First-principles data

perovskite BaZrS3 (space group Pnma) / PBE / high-frequency relative permittivity: 9.49
carbon (C) (space group Fd-3m) / r²SCANh / high-frequency relative permittivity: 5.66 [experiment: electronic permittivity 5.7 (diamond, square of refractive index)]
bismuth telluroiodide (BiTeI) (space group P3m1) / RPBE (remark: it relaxed far from the starting structure) / high-frequency relative permittivity: 7.17 [experiment: electronic permittivity 19 (in the basal plane)]
aluminum arsenide (AlAs) / PBE / high-frequency relative permittivity: 9.50 [experiment: electronic permittivity 8.16 (300 K)]
BaHo2ZnO5 (space group Pnma) / LDA / high-frequency relative permittivity: 4.62
rock salt sodium iodide / PBE0 / high-frequency relative permittivity: 3.13 [experiment: electronic permittivity 2.91 (rock-salt, square of optical refractive index)]
lanthanum dititanate (La2Ti2O7) (space group P21), r2SCAN-D4 optimized structure / r2SCAN / high-frequency relative permittivity: 5.18
ordered Ba0.9Sr0.1TiO3 (space group P4) / BLYP (remark: it relaxed far from the starting structure) / high-frequency relative permittivity: 5.18
rock salt barium sulfide (space group Fm-3m) / RPBE / high-frequency relative permittivity: 4.55 [experiment: electronic permittivity 4.64 (rock-salt)]
gallium arsenide (GaAs) / r²SCAN0 / high-frequency relative permittivity: 9.94 [experiment: electronic permittivity 10.9 (used at 9-11 um)]
double perovskite barium magnesium tungstate (space group Fm-3m) / LDA / high-frequency relative permittivity: 4.64
lithiophilite (lithium manganese phosphate) / BLYP / high-frequency relative permittivity: 3.22
perovskite dysprosium orthoferrite, structure optimized with r2SCAN+U / HSE06 (remark: on the structure from r²SCAN+U) / high-frequency relative permittivity: 4.98
BiMg2VO6 (space group Pnma) / B3LYP / high-frequency relative permittivity: 3.53
pyrite iron disulfide / PBEsol / high-frequency relative permittivity: 20.5 [experiment: electronic permittivity 21.32 (infrared reflectivity oscillator fit)]
zinc selenide (ZnSe) / r²SCAN0 / high-frequency relative permittivity: 5.70 [experiment: electronic permittivity 5.75 (zinc blende)]
cobalt chromite spinel / PBE0 / high-frequency relative permittivity: 4.66
ZrO2 (space group P42/nmc) / HSE06 / high-frequency relative permittivity: 4.74 [experiment: electronic permittivity 4.9 (tetragonal, orientation average)]
LiMgVO4 (space group Cmcm) / PBE0 / high-frequency relative permittivity: 3.25
Zn2Te3O8 (space group C2/c), r2SCAN+rVV10 optimized structure / r2SCAN / high-frequency relative permittivity: 4.15
wolframite-type magnesium tungstate (space group P2/c) / HSE06+D3 / high-frequency relative permittivity: 3.92
altaite (lead telluride) / BLYP / high-frequency relative permittivity: 23.9 [experiment: electronic permittivity 32.8]
double perovskite Ba2EuSbO6, lattice parameters and atomic positions from r2SCAN+D3 / HSE06 (remark: on the structure from r²SCAN+D3) / high-frequency relative permittivity: 3.88
Ba3MgNb2O9 (space group P-3m1) / r²SCAN0 / high-frequency relative permittivity: 4.07
alpha-germanium selenide (space group Pnma) / HSE06 / high-frequency relative permittivity: 11.6
antifluorite Mg2Ge (space group Fm-3m), on the r2SCAN structure / r²SCAN with independent particles and HSE06's gap / high-frequency relative permittivity: 13.1 [experiment: electronic permittivity 13.9]
cubic scandium fluoride, at the r²SCAN equilibrium geometry / r²SCAN with independent particles and G0W0's gap / high-frequency relative permittivity: 1.85
bismuth tantalate (BiTaO4) (space group Pnna) / B3LYP / high-frequency relative permittivity: 4.89
B1 rubidium fluoride / BLYP / high-frequency relative permittivity: 2.02 [experiment: electronic permittivity 2 (from n squared)]
calcium gallate (CaGa2O4) (space group Pna21) / PBE / high-frequency relative permittivity: 3.53
scheelite strontium tungstate / RPBE / high-frequency relative permittivity: 3.28
strontium copper oxychloride (Sr2CuO2Cl2) (space group I4/mmm), r2SCAN-D4 optimized structure / HSE06 (remark: on the structure from r²SCAN+D4) / high-frequency relative permittivity: 3.77 [experiment: electronic permittivity 3.8 (quoted experimental value)]